Compound, Space group, System, experimental value, Functional, Remark, Result
trigonal ordered Sc0.25Ga0.25Al0.5N, P3m1, "(0001) plane strained biaxially by +1.5%, remaining dimensions unchanged", -, PBEsol, -, E(ε) − E(0) 6.505 meV per atom; average in-plane stress (tensile positive) 6.030 GPa
SiC, Pmma, -, SiC (R3m): volume 10.36 Å³/atom (diffraction), PET-OMat-S (machine-learned potential), -, volume per atom 11 Å3/atom
Ge3SiO8, R-3, +1.2% biaxial strain in the (0001) plane, -, PBEsol, -, volume per atom 9 Å3/atom
orthorhombic YTaO4, Cmmm, -, YTaO4 (phase not stated): optical gap 5.0 eV (luminescence excitation spectrum), HSEsol, -, calculated bandgap energy 4.2 eV
tetragonal RuCoNiSi6, I4mm, -, -, SevenNet-l3i5 (machine-learned potential), -, formation enthalpy -0.4 eV atom⁻¹
monoclinic Ga2GeSiO7, Cm, -, -, r2SCAN, -, formation enthalpy -2.2 eV atom⁻¹
TiO2-II, -, -, "TiO2 (anatase, I41/amd): hole mass 0.8 m_e", mBJ, -, hole effective mass (harmonic mean over directions) 1.520 mₑ
cubic ordered Ga0.25Al0.75N, P-43m, biaxially strained by -1% in the (001) plane, "Ga0.25Al0.75N (alloy, wurtzite, P63mc): band gap 5.25 eV (film, 300 K, deep-UV photoluminescence)", PBE+D3, -, calculated lowest direct band-gap energy E_dir 3.372 eV
BaNi2GeSn, I4mm, +3% uniaxial strain along [110], -, PBE, -, mean transverse normal strain -1.220 %
rhombohedral ordered SnSi1.5Ge0.5C2, R3m, -, -, r2SCAN, doubtful: it includes the strain energy of another functional's geometry, formation enthalpy 0.4 eV atom⁻¹
Ga3PAsSb, Imm2, -, -, PET-MAD-S 1.6 (machine-learned potential), without LO-TO splitting, highest Γ-point phonon frequency 334 cm^-1
hexagonal TaWO4, P-6m2, biaxially strained by -1.5% in the (0001) plane, -, rVV10, -, lattice parameter a 2.885 Å; cell length c 9.895 Å; ρ 9.983 g/cm³; average nearest-neighbour interatomic distance 2.069 Å; minimum distance from W to its nearest neighbors 2.071 Å; maximum first-shell W–neighbour separation r_max 2.071 Å
orthorhombic FeGeSi, Fmmm, biaxially strained by -1.5% in the (001) plane, -, PBEsol, -, maximum first-shell Ge–neighbour separation r_max 3.068 Å; relative change in the (001) interplanar spacing 0.839 %
ZrAl2Sn, Pmm2, +2% uniaxial strain along [100], -, MS2, -, DOS near EF (about ±0.2 eV) 0.426 states/eV per atom
trigonal BaSr2Hf3O9, P-3m1, -, -, MACE-MPA-0+D3(BJ) (machine-learned potential), -, volume per atom 14 Å3/atom
hexagonal MnAu3B2C2, P-6m2, -, -, PBE, -, DOS near EF (about ±0.2 eV) 0.497 states/eV per atom